Computed values

formula	symmetry	system	method	remark	result	experiment
tetragonal Ir3Ti	I4/mmm	-	r²SCAN	-	V/N 14.4 Å^3/atom	Ir3Ti (Pm-3m): volume 14.36 Å³/atom (diffraction)
D022 NbAl3	I4/mmm	-	GGA-PBEsol	-	S-wave velocity of the polycrystalline material 4.900 km/s; ΘD (elastic) 642.2 K	-
defect chalcopyrite cadmium thiogallate	-	at 6 GPa	GGA-PBEsol	without LO-TO splitting	ω_max(Γ) 402 1/cm	CdGa2S4 (I-4) at ambient pressure: highest zone-centre phonon 367 cm⁻¹ (infrared reflectivity)
cubic Si7Ge	P-43m	-	PET-OMAD-S (machine-learned potential)	-	polycrystalline longitudinal sound velocity 7.404 km/s; S-wave velocity of the polycrystalline material 4.238 km/s; ΘD (elastic) 513.8 K	-
antifluorite sodium telluride	-	-3% uniaxial strain along [001], other dimensions held	HSE06@PBE	-	calculated minimum direct band gap 2.873 eV	-
tetragonal Ge2SiC	P-4m2	-	PBE+D3	-	D(E) averaged from about 0.2 eV below to about 0.2 eV above EF 0.047 states/eV per atom	-
zinc-blende GaAs	F-43m	+1.5% biaxial strain in the (001) plane	PBE0	-	calculated band gap 1.80 eV	unstrained GaAs (zincblende, F-43m): band gap 1.43 eV
full-Heusler SnNi2Hf	Fm-3m	-	DFT-LDA	-	V/N 14.4 Å^3/atom	volume 15.19 Å³/atom (diffraction)
antifluorite lithium oxide	-	-	PBE0@PBE	-	calculated band gap 7.36 eV	band gap 8.0 eV (single crystal)
AlB2-type tantalum diboride	P6/mmm	-1% biaxial strain in the (11-20) plane	r²SCAN	-	softest optical mode frequency at q = 0 (negative if unstable) 410.6 1/cm; electron-phonon interaction constant lambda 1.002; average distance an electron travels between collisions at 300 K 6.267 nm	-
antiperovskite Sc3InN	Pm-3m	-	GGA-PBEsol	-	electron-phonon interaction constant lambda 0.155; average distance an electron travels between collisions at 300 K 10.91 nm	-
tetragonal Sn2GeSi	P-4m2	+3.6% biaxial strain in the (001) plane	GFN1-xTB (tight binding)	-	elastic strain energy 15.63 meV per atom; half-trace of the in-plane stress tensor (compression negative) 2.462 GPa	-